Cd3SbBr3 in Pm by PBEsol => bulk modulus K 12 GPa
CaCd2Zn2Te5 in Imm2 by LDA => direction-averaged hole mass m_h (harmonic mean) 0.581 m_0
SrPtSO6 in P312 by PBEsol => elastic-constant Debye temperature T_D 426.9 K
AgAlSO5 in C2/c by r2SCAN+D3(BJ)-ATM => mean clamped-ion dielectric constant 3.149, static refractive index n(0) averaged over directions 1.775
CaPtAgGe2 in I-4m2 by r2SCAN => V/N 20 Å^3/atom
AlCoIrNi in Pmmm by PBEsol+SOC => total magnetic moment per atom 0.4 μB per atom
rutile GeO2 in P42/mnm, -2% uniaxial strain along [001] by HSE06 => computed electronic band gap 3.9 eV; vs expt.: unstrained GeO2 (rutile, P42/mnm): band gap = 4.68 eV
beta-Y2Si2O7 in C2/m by r2SCAN => lowest zone-center optical phonon frequency (negative if imaginary) 110.9 cm⁻¹, Tr(κ_L)/3 at 300 K 9.099 W/mK, isotopically pure lattice thermal conductivity κ_pure at 300 K, averaged over x, y and z 9.112 W/mK; vs expt.: thermal conductivity = 5.4 W/(m K) (295 K)
Sb2S in P4/nmm by rVV10 => DOS within ~0.2 eV of E_F 0.615 states/eV per atom
TiCu2 in P6/mmm by HSE06 (remark: doubtful: it includes the strain energy of another functional's geometry) => ΔH_f 0.0 eV atom⁻¹
KIrSe2 in R-3m by BLYP (remark: without LO-TO splitting) => highest Γ-point phonon frequency 198 cm⁻¹
K4CdAs2 in R-3m, at 4 gigapascals by PET-MAD-S 1.6 (machine-learned potential) => V/N 32 Å^3/atom; vs expt.: K4CdAs2 (R-3m) at ambient pressure: volume = 38.42 Å³/atom (diffraction)
L10 VIr in P4/mmm by PET-OMat-S (machine-learned potential) => V/N 14 Å^3/atom; vs expt.: volume = 14.00 Å³/atom (diffraction)
PbGeTe4 in I422, (001)-plane biaxial strain: +1%, cell clamped out of plane by LDA (remark: without LO-TO splitting) => highest Γ-point phonon frequency 160 cm⁻¹
HfRhNiSn in F-43m by r2SCAN => elastic tensor component C44 67.45 GPa, direction-averaged Drude plasma frequency 3.729 eV, direction-averaged resistivity scaling figure of merit (ρ_0λ) 13.59 10⁻¹⁶ Ω m², ν_VRH 0.403
CaMg5As4 in P-3m1, ε_biax = -3% in the (10-10) plane by MACE-MPA-0 (machine-learned potential) (remark: without LO-TO splitting) => highest Γ-point phonon frequency 274 cm⁻¹
CsKCd2OSe2 in Cm by PBEsol => ε(0) 12
L11 PdPt in R-3m by r2SCAN+D3(BJ)-ATM => DOS within ~0.2 eV of E_F 1.787 states/eV per atom, Fermi-surface average of v_F 3.549 10⁵ m/s, direction-averaged Drude plasma frequency 7.713 eV, bare in-plane plasma frequency ω_p,ab 7.970 eV, Drude ħω_p (c-axis component) 7.172 eV, direction-averaged resistivity scaling figure of merit (ρ_0λ) 4.482 10⁻¹⁶ Ω m²
SrYAgTe3 in Cmcm, at the lattice parameters of BaYAgTe3 by HSE12s+SOC => computed electronic band gap 1.3 eV
Ba3NiO4 in R-3c, uniaxial strain ε = +2.4% along [11-20] by TASK => total magnetic moment per atom 0.2 μB per atom
CsCuS in Cmcm, uniaxial strain ε = +2.4% along [010] by r2SCAN => ε(0) 7
Ga5As4Sb in I-4m2, at the lattice parameters of In5As4Sb by r2SCAN => lowest zone-center optical phonon frequency (negative if imaginary) 49.54 cm⁻¹
ZrTi2CuN in P4/mmm by vdW-DF3-opt2 => V/N 15 Å^3/atom
HgAlPSe in R3m by r2SCAN => computed lowest direct band-gap energy E_dir 0.920 eV
Sn2GePb2 in R-3m by HSE06 => computed electronic band gap 0.0 eV
Ta3AlC2 MAX phase, uniaxial strain ε = +1% along [0001] by PET-OMAD-S (machine-learned potential) => strain energy per atom 1.019 meV atom⁻¹, uniaxial stress σ (positive in tension) 2.587 GPa
Ba2Fe2Rh2SbAs3 in C2 by r2SCAN (remark: without LO-TO splitting) => highest Γ-point phonon frequency 283 cm⁻¹
KO8 in I4mm by r2SCAN => V/N 15 Å^3/atom
RbBeCl3 in Cmc2_1, uniaxial strain ε = +1.6% along [001] by HSE06 => computed lowest direct band-gap energy E_dir 6.790 eV
HfNb2N3 in P-6m2 by PBEsol => resistivity ρ at 300 K 30 μΩ-cm
CuI in P-3m1 by vdW-DF3-opt1 => lowest zone-center optical phonon frequency (negative if imaginary) 35.97 cm⁻¹
LiMgGaO3 in Imm2 by PBEsol (remark: doubtful) => direction-averaged hole mass m_h (harmonic mean) 1.561 m_0